DFT results

With HSE06, we obtain for S substituting for Se in FrAu3Se2 [P-3m1] (1 in 12) a calculated widest gap near the Fermi level of 2.835 eV and a calculated gap between filled and empty levels of 2.835 eV. Calculations on a neutral Ge-on-Te antisite (Ge_Te) (next to 1 Ag, 2 Ge and 3 La) in LaAgGeTe₃ [P2₁/m, #11] (supercell size: 24 atoms) with HSE06 yield a calculated widest gap near the Fermi level of 0.625 eV and a calculated gap between filled and empty levels of 0.197 eV. With HSE06, we obtain for Cd2Hg3Zn3Te8 [P-4] a calculated widest gap near the Fermi level of 1.014 eV and a calculated gap between filled and empty levels of 1.014 eV. Calculations on Pb6S2Se3Te [P3m1] with HSEsol yield a calculated widest gap near the Fermi level of 0.800 eV and a calculated gap between filled and empty levels of 0.800 eV. Calculations on a neutral Ni vacancy in MgNiO3 [R-3] (40-atom cell) with PBEsol+SOC (remark: doubtful: the cell's symmetry or starting geometry may have kept it from a lower structure) yield a calculated widest gap near the Fermi level of 0.606 eV and a calculated gap between filled and empty levels of 0.000 eV. Calculations on a neutral O interstitial in SnB2TiO6 [R-3] (40-atom cell) with mBEEF yield a calculated widest gap near the Fermi level of 2.127 eV and a calculated gap between filled and empty levels of 2.127 eV. Calculations on hexagonal perovskite Ba₅Ta₄O₁₅ with DD-RSH-CAM yield a calculated widest gap near the Fermi level of 5.592 eV and a calculated gap between filled and empty levels of 5.592 eV. Experiment gives it a band gap of 3.98 eV (powder, UV-vis diffuse reflectance). Calculations on Sn substituting for B (Sn_B) in KBH₄ [P4₂/nmc, #137] (substituted fraction x = 1/8) with DD-RSH-CAM yield a calculated widest gap near the Fermi level of 3.606 eV, a calculated gap between filled and empty levels of 2.900 eV, a net spin moment of the cell of 1 μB and a largest spin moment on one atom of 0.036 μB. Calculations on Rb₂RhF₆ [P3̄m1, #164] with vdW-DF-C09 yield a calculated widest gap near the Fermi level of 2.185 eV and a calculated gap between filled and empty levels of 0.000 eV. Calculations on Na₄FeO₃ [Cc, #9] with HSE06 yield a calculated widest gap near the Fermi level of 1.744 eV, a calculated gap between filled and empty levels of 1.744 eV and a largest spin moment on one atom of 3.396 μB. With HSE06, we obtain for Ti substituting for W (Ti_W) in NiWO₄ [P2/c, #13] (substituted fraction x = 1/4) (remark: not the ground state; doubtful) a calculated widest gap near the Fermi level of 1.460 eV. Experimentally, undoped NiWO4 (wolframite, P2/c) has a band gap of 2.97 eV. Calculations on La substituting for Hf (La_Hf) (6-fold site) in Ca₄Hf₄O₁₁ [Pm, #6] (substituted fraction x = 1/8) with r²SCAN yield a calculated widest gap near the Fermi level of 2.365 eV and a calculated gap between filled and empty levels of 0.899 eV. Calculations on ScCuHfS₄ [Imma, #74] with HSE06 yield a calculated widest gap near the Fermi level of 0.908 eV and a calculated gap between filled and empty levels of 0.908 eV. Calculations on As substituting for Se in Ge6SSeTe4 [P1] (1 in 4) with HSE06 yield a calculated widest gap near the Fermi level of 0.460 eV and a calculated gap between filled and empty levels of 0.000 eV. Calculations on In₂Al₃P₂As₃ [Cm, #8] with PBEsol yield a calculated widest gap near the Fermi level of 1.205 eV and a calculated gap between filled and empty levels of 1.205 eV. Calculations on a neutral Al vacancy (site 2 of 3) in In2Al3PSb4 [Imm2] (50-atom cell) with PBEsol (remark: doubtful: the moment doesn't fit the electron count, so bands are partly filled on this k-mesh) yield a calculated widest gap near the Fermi level of 0.259 eV and a calculated gap between filled and empty levels of 0.000 eV. Calculations on Mn substituting for Si (Mn_Si) (site 3 of 3) in moissanite-6H (SiC) (substituted fraction x = 1/24) with r²SCAN yield a calculated widest gap near the Fermi level of 0.530 eV and a calculated gap between filled and empty levels of 0.000 eV. Measurements on undoped SiC (6H, P63mc) find a band gap of 3.0 eV (300 K). With PBEsol, we obtain for a neutral Cs-on-K antisite (Cs_K) in Cs₃KS₂ [P4̄m2, #115] (supercell size: 24 atoms) a calculated widest gap near the Fermi level of 1.966 eV and a calculated gap between filled and empty levels of 1.966 eV. With DD-RSH-CAM, we obtain for a neutral H vacancy in Cs3H2F [P-3m1] (24-atom cell) a calculated widest gap near the Fermi level of 3.018 eV, a calculated gap between filled and empty levels of 2.298 eV, a net spin moment of the cell of 1 μB and a largest spin moment on one atom of 0.022 μB. With HSE06+D3(BJ), we obtain for CuInHf₂O₆ [R3, #146] a calculated widest gap near the Fermi level of 2.907 eV and a calculated gap between filled and empty levels of 2.907 eV. With HSE06, we obtain for C substituting for N (site 3 of 4) in Y3Sc4N7 [Immm] (1 in 14) (remark: doubtful: a hybrid seldom loses a moment, so this one has probably kept a false state from its start) a calculated widest gap near the Fermi level of 0.277 eV, a calculated gap between filled and empty levels of 0.000 eV, a net spin moment of the cell of 0.000 μB and a largest spin moment on one atom of 0.000 μB. Calculations on tetragonal scheelite BiVO₄ [I4₁/a, #88] with HLE17 yield a calculated widest gap near the Fermi level of 2.213 eV and a calculated gap between filled and empty levels of 2.213 eV. With HSE06, we obtain for W substituting for vanadium (W_V) in CaV₂O₆ [C2/c, #15] (substituted fraction x = 1/8) a calculated widest gap near the Fermi level of 2.364 eV, a calculated gap between filled and empty levels of 2.286 eV, a net spin moment of the cell of 1 μB and a largest spin moment on one atom of 0.736 μB. With HSE06, we obtain for Ni substituting for Ti (Ni_Ti) in TiS₃ [P2₁/m, #11] (substituted fraction x = 1/8) a calculated widest gap near the Fermi level of 0.732 eV and a calculated gap between filled and empty levels of 0.732 eV. Measurements on undoped TiS3 (P21/m) find a band gap of 0.9 eV (77 K, photocurrent spectroscopy). With HSE06, we obtain for Bi substituting for Se (Bi_Se) (site 1 of 2) in MgGaAlSe₂Te₂ [P1, #1] (substituted fraction x = 1/10) a calculated widest gap near the Fermi level of 1.111 eV, a calculated gap between filled and empty levels of 1.111 eV, a net spin moment of the cell of 1 μB and a largest spin moment on one atom of 0.313 μB. Calculations on a neutral Te vacancy (site 1 of 4) in Cd7SSe2Te4 [Cm] (28-atom cell) with HSE06 yield a calculated widest gap near the Fermi level of 1.563 eV and a calculated gap between filled and empty levels of 1.563 eV. Calculations on O substituting for F (O_F) (site 1 of 2) in Li₂TiF₆ [P4₂/mnm, #136] (8.33% O substitution) with evGW@r²SCAN yield a calculated widest gap near the Fermi level of 6.636 eV and a calculated gap between filled and empty levels of 6.636 eV. Calculations on a neutral P vacancy in AcZn2PN4 [I-42m] (32-atom cell) with r²SCAN+D4 yield a calculated widest gap near the Fermi level of 0.393 eV and a calculated gap between filled and empty levels of 0.000 eV. With optB88-vdW, we obtain for Ga3B4P7 [I-4m2] a calculated widest gap near the Fermi level of 0.505 eV and a calculated gap between filled and empty levels of 0.505 eV. With EV93, we obtain for CdHgTe2 [P21/c] a calculated widest gap near the Fermi level of 0.910 eV and a calculated gap between filled and empty levels of 0.910 eV. Calculations on the neutral O vacancy (V_O) (site 5 of 5) in Ba₂OsHO₆ [Cm, #8] (supercell size: 30 atoms) with mTASK (remark: not the ground state) yield a calculated widest gap near the Fermi level of 1.065 eV and a calculated gap between filled and empty levels of 0.000 eV. With HSE06, we obtain for In3GaP2As2 [R3m] a calculated widest gap near the Fermi level of 0.675 eV and a calculated gap between filled and empty levels of 0.675 eV.